Calculated properties

PET-OMat-S (machine-learned potential) run on C2Ge2Si3Zr (P3m1, #156) finished: bulk modulus = 100 GPa
DFT-PBEsol run on Si4TiZr (Amm2, #38) (remark: doubtful) finished: lattice constant c = 14.02 Å
DFT-r2SCAN run on K2NiF4-type dicalcium silicate finished: formation energy = -3.21 eV/atom [observed: Ca2SiO4 (monoclinic, P21/c): formation enthalpy -2255.2 kJ/mol, or -3.3391 eV/atom (298 K)]
DFT-PBE run on Co4Si4TiV2Zr (Pm, #6), -2% biaxial strain in the (001) plane finished: longest distance from Si to its first shell of neighbours = 2.670 Å, strain normal to the (001) plane = 1.674 %
r2SCAN+D4 run on BeCd4Te8Zn3 (Pm, #6) (remark: doubtful: it includes the strain energy of another functional's geometry) finished: formation energy = -0.49 eV/atom
r2SCAN+D3(BJ) run on H2O3Se (P1, #1), at 2 GPa finished: hole mass (harmonic mean over directions) = 2.123 m_e
revPBE run on Mo2S7SeV2 (Pm, #6) finished: calculated band gap = 0.00 eV
DFT-r2SCAN run on C3Si3Sn2 (P3m1, #156) finished: formation energy = 1.19 eV/atom
DFT-PBE run on Pt4GeSi3 (Pm), on the lattice of Ni4GeSi3 finished: mean distance to the nearest neighbour = 2.347 Å, mean distance from the Pt site to its 10 nearest neighbours = 2.519 Å
DFT-PBEsol run on PZT 50/50 (I4mm, #107), -1.5% biaxial strain in the (001) plane finished: strain normal to the (001) plane = 2.676 %
MACE-MPA-0 (machine-learned potential) run on Bi (P63/mmc) finished: energy relative to the R-3m structure = 115.3 meV/atom
GW (G0W0@PBE) run on cubic perovskite CsCaCl3 (Pm-3m), -3% biaxial strain in the (110) plane finished: calculated smallest direct gap = 8.307 eV
mBJ run on O3PbSn (Amm2, #38), on the lattice of SnGeO3 finished: calculated smallest direct gap = 4.301 eV [observed: unstrained O3PbSn (Fd-3m): band gap 2.8 eV (powder, UV-vis diffuse reflectance)]
DFT-PBEsol run on Ca2F6Zn (Immm, #71) finished: formation energy = -3.35 eV/atom
DFT-HSE06 run on Ge2SbTe5V (P3m1, #156), +1.6% biaxial strain in the (0001) plane, other dimensions held finished: largest spin moment on one atom = 2.115 μB
DFT-PBE run on CdTe2Zn (R3m, #160), +1% biaxial strain in the (0001) plane finished: volume = 33.2 Å³/atom